crystal	symmetry	system	method	result	observed
BaHfN2	P4/nmm	-	B3PW91	computed direct band gap 2.698 eV	smallest direct gap 2.18 eV (298 K, diffuse reflectance)
CuAg	P-3m1	-	EAM (force field)	lowest zone-center optical phonon frequency (negative if imaginary) 54.52 cm⁻¹	-
Au2AgGa2	P-3m1	-	AM05	volume per atom 18.6 A^3/atom	-
Zn2Sn2S3Se	Cm	-	N12	formation energy from the elements -0.47 eV per atom	-
PbAgBi	P63mc	in the CdAgBi lattice	DFT (r2SCAN)	DOS within ~0.2 eV of EF 0.319 states/eV per atom	-
In5N4Sb	R3m	-	hybrid DFT (HSE06)	computed bandgap energy 0.00 eV	-
SrZnP	C2/m	-	DFT (PBEsol)	formation energy from the elements -0.77 eV per atom	-
LuInSe2	R3m	-	DFT (PBEsol)	formation energy from the elements -1.21 eV per atom	-
Pb2Zn2Se3Te	C2	-	hybrid DFT (HSE06)	computed bandgap energy 1.43 eV	-
K4BrCl3	Imm2	-	DFT (r2SCAN)	mean interatomic distance between bromine and its 5 nearest neighbouring atoms 3.195 Å	-
Co4HfTaSi4	Cmmm	-	MACE-MPA-0 (machine-learned potential)	bulk modulus B0 205 GPa	-
TiFeCoSi	F-43m	-0.75% (001) biaxial strain	LAK	DOS within ~0.2 eV of EF 0.407 states/eV per atom; mean Fermi speed 2.803 10⁵ m/s; spin polarization near the Fermi level 98.09 %; largest atomic spin magnetic moment 0.864 μB; strain-induced change in total energy 1.191 meV/atom; average in-plane stress (tensile positive) -2.121 GPa	-